Experiment gives AgNbO3 (Pbcm) a band gap of 2.8 eV (polycrystal, UV-vis absorption). When AgNbO3 (#63) is calculated with DFT-HSE06, the calculated direct gap Eg^dir is 2.42 eV.
When In on Si's site in diamond cubic Si (Fd-3m) is calculated with r²SCAN, against HSE06's band edges, the energy of the defect's acceptor level (E_VBM = 0) is 0.24 eV and the ionization energy of the deepest defect level, measured from the nearer band edge is 0.24 eV.
We ran r²SCAN+rVV10 on Tl2Te5O13 (P-1) and found that its ρ is 6.99 g/cm³, its ΔE vs. competing phases is 28 meV per atom and its cohesive energy is 3.77 eV atom⁻¹.
We ran DFT-r2SCAN on Th4Si3S (#139) and found that its bulk elastic modulus is 97 GPa.
When Cs2AlHF4 (#123) is calculated with DFT-r2SCAN, the net spin moment is 0.00 μB per atom.
We ran r²SCAN+rVV10 on Gd3MgN (#221) and found that its maximum magnetic moment on an individual atom is 7.05 Bohr magnetons, its spontaneous magnetization is 2.23 T, its magnitude of the spin polarization at the Fermi level is 38 % and its energy advantage of parallel spin alignment over the best alternative arrangement is 9 meV per magnetic atom.
We ran DFT-r2SCAN on Ca3Zn3Ga8 (Immm) and found that its ρ is 5.51 g/cm³, its ΔE vs. competing phases is 46 meV per atom, its cohesive energy is 2.79 eV atom⁻¹ and its density of states at the Fermi energy is 0.26 per eV per atom.
When AgGe2Si21O48 (P1) is calculated with DFT-r2SCAN, the ΔHf is -2.73 eV atom⁻¹.
We ran DFT-HSE06 on In5SnSb3Te (P1) (remark: without spin-orbit coupling) and found that its calculated bandgap energy is 0.23 eV.
We ran learned potential, on a structure that it relaxed and DFT didn't on the (010) facet of Co2SnAs (#14) (slab: large) and found that its machine-learning force field (MLFF) adsorption energy ΔE_ads of H at a geometry relaxed only with the MLFF is -0.437 eV, its MLIP adsorption energy of CO at the MLIP-relaxed geometry, without DFT relaxation is -1.36 eV and its MLIP adsorption energy of H relative to that of CO (MLIP-relaxed structure, no DFT relaxation) is 0.93 eV.
In the lab, PdCu3 (Pm-3m) shows a volume of 12.56 Å³/atom (diffraction). When L12 PdCu3 is calculated with DFT-r2SCAN, the mean atomic volume is 12.4 Å^3/atom.
We ran G₀W₀@r²SCAN on Sm3OSF5 (#6) (remark: 4f levels left out) and found that its lowest direct Eg^QP (G0W0 from r2SCAN) is 5.94 eV and its G₀W₀/r²SCAN gap difference Eg(direct) − Eg(fundamental) is 0.00 eV.
We ran DFT-r2SCAN on the (150) facet of Mo2Be3B2 (#65) and found that its surface energy γ is 1.96 J/m^2.
We ran rev-vdW-DF2 on Sn15GeH64 (#1) and found that its mean atomic volume is 15.8 Å^3/atom.
We ran r²SCAN+rVV10 on HgCd4Te5 (#119) and found that its mean atomic volume is 34.6 Å^3/atom.
We ran r²SCAN+rVV10 on Ti2CuSb3 (#115) and found that its bulk elastic modulus is 105 GPa.
When ScZr5N6 (#12) is calculated with DFT-r2SCAN, the bulk elastic modulus is 256 GPa.
We ran RPBE on the (210) facet of CeAuZn (#62) and found that its ΔE_H (RPBE) is -0.36 eV, its *OH adsorption energy ΔE from RPBE is -1.36 eV and its DFT-RPBE adsorption energy of atomic hydrogen minus that of OH is 1.00 eV.
We ran DFT-HSE06 on hausmannite (Mn3O4) and found that its calculated bandgap energy is 2.79 eV.
We ran r²SCAN+rVV10 on interstitial B in Sc3SbTe2 (Immm) and found that its single-atom boron binding energy in the host is -1.93 eV.
When Sc6O (P-31m) is calculated with DFT-r2SCAN, the net spin moment is 0.00 μB per atom.
We ran r²SCAN+U on the (111) surface of Ca2NiWO6 (P21/c) and found that its surface energy γ is 1.23 J/m^2.
When FeCd3In8Sn4As16 (I-4m2) is calculated with r²SCAN+rVV10, the ρ is 5.61 g/cm³, the ΔE vs. competing phases is 25 meV per atom and the cohesive energy is 3.14 eV atom⁻¹.
When ThFe4Al8 (I4/mmm) is calculated with DFT-r2SCAN, the mean atomic volume is 15.1 Å^3/atom.